Calculated properties

compound & symmetry & system & measured & theory & remark & result \\
\hline
(001) CaIrGaAl surface & C2/m, no. 12 & 7.1 Å slab & - & vdW-DF-cx & - & work function 3.7 eV \\
ZrFe4Si2 & P42/mnm & (001) surface, 7.3 Å film & - & PBEsol+DMFT & - & largest lasting moment of a d shell in the paramagnet 2.052 μB; largest instantaneous moment of a d shell 2.477 μB \\
(100) K$_2$CuO$_2$ surface & I4/mmm, no. 139 & 7.7 Å slab & - & GGA-PBEsol & - & work function 2.9 eV \\
Mg$_2$TiAu$_3$ & P4/mmm, no. 123 & - & - & r²SCAN & - & density of states within about 0.2 eV of the Fermi level 0.470 states/eV per atom; spin polarisation near the Fermi level 14.93 %; largest spin moment on one atom 0.928 μB \\
Y8Zn2In & C2/m & - & - & GGA-PBEsol & - & energy of formation -0.2 eV/atom \\
Ta2AgF12 & P-1 & - & volume = 14.84 Å³/atom (diffraction) & rVV10 & - & volume 15 Å³/atom \\
(11$\bar{2}$0) magnesium hexafluorostannate surface & R$\bar{3}$, no. 148 & 5.3 Å slab & - & HSE & doubtful: the cells may differ in a second way, such as a distortion that only some of them made, so their differences needn't come from the stated change & calculated smallest direct gap 7.597 eV \\
AlSiO$_3$ & - & slab model of the (10$\bar{1}$0) surface, ≈8-Å-thick layer with the outermost O substituted by S, indices in the ordered crystal's lattice basis & - & rVV10 & - & ionization energy 5.8 eV \\
(100) mercuric sulfide surface & Pmmn, no. 59 & 8.4 Å slab & - & r²SCAN & - & mean distance to the nearest neighbour 2.492 Å; distance between the film's outermost nuclei 6.867 Å; shortest distance between two atoms 2.463 Å \\
AsP3 & Cm & Sb substituting for As, 1 in 12 & - & HSE06+D3(BJ) & - & calculated gap between filled and empty levels 0.000 eV \\
(100) Ni$_4$Al surface & Imma, no. 74 & 7.6 Å slab & - & GGA-PBEsol & - & mean distance to the nearest neighbour 2.357 Å; distance between the film's outermost nuclei 5.820 Å; shortest distance between two atoms 2.278 Å \\
(100) ZrPdSn surface & Pnma, no. 62 & 13.0 Å slab & - & r²SCAN & - & work function 4.4 eV \\
La$_2$AgSi & P2$_1$/m, no. 11 & - & - & mBEEF & doubtful: it includes the strain energy of another functional's geometry & energy of formation -0.5 eV/atom \\
Sc$_{10}$In$_3$Te$_3$ & P$\bar{6}$2m, no. 189 & - & - & r²SCAN & - & density of states within about 0.4 eV of the Fermi level 0.772 states/eV per atom \\
(001) VMo$_{11}$ surface & Immm, no. 71 & 19.8 Å slab & - & HSE & - & calculated band gap 0.0 eV \\
BaZn & - & (110) film, about 11 Å thick, with Ca for the outermost Ba & - & optB88-vdW & - & work function 2.2 eV \\